DFT results

DFT (PBEsol) run on InCu2Sb (space group No. 187) finished: volume = 18.3 A^3/atom
CHGNet 0.3.0 (machine-learned potential) run on alpha-GeTe, +3% (11-20) biaxial strain (remark: doubtful) finished: energy difference ΔE with respect to the unstrained lattice = 2.929 meV/atom, half-trace of the in-plane stress tensor (compression negative) = 0.583 GPa
WC run on W3Ru (space group Pm-3m), on the lattice of W3Ni finished: mean density of states in a window of roughly ±0.2 eV centred on E_F = 0.907 states/eV per atom, mean carrier speed at the Fermi energy = 6.332 10⁵ m/s
PET-OMAD-S (machine-learned potential) run on rhombohedral LiNbO3 (space group No. 161), pressure: 4 GPa (remark: without LO-TO splitting) finished: highest phonon wavenumber at q = 0 (without LO–TO splitting) = 878 1/cm; vs measured: LiNbO3 (R-3) at ambient pressure: highest zone-centre phonon = 738 cm⁻¹ (powder, Raman scattering)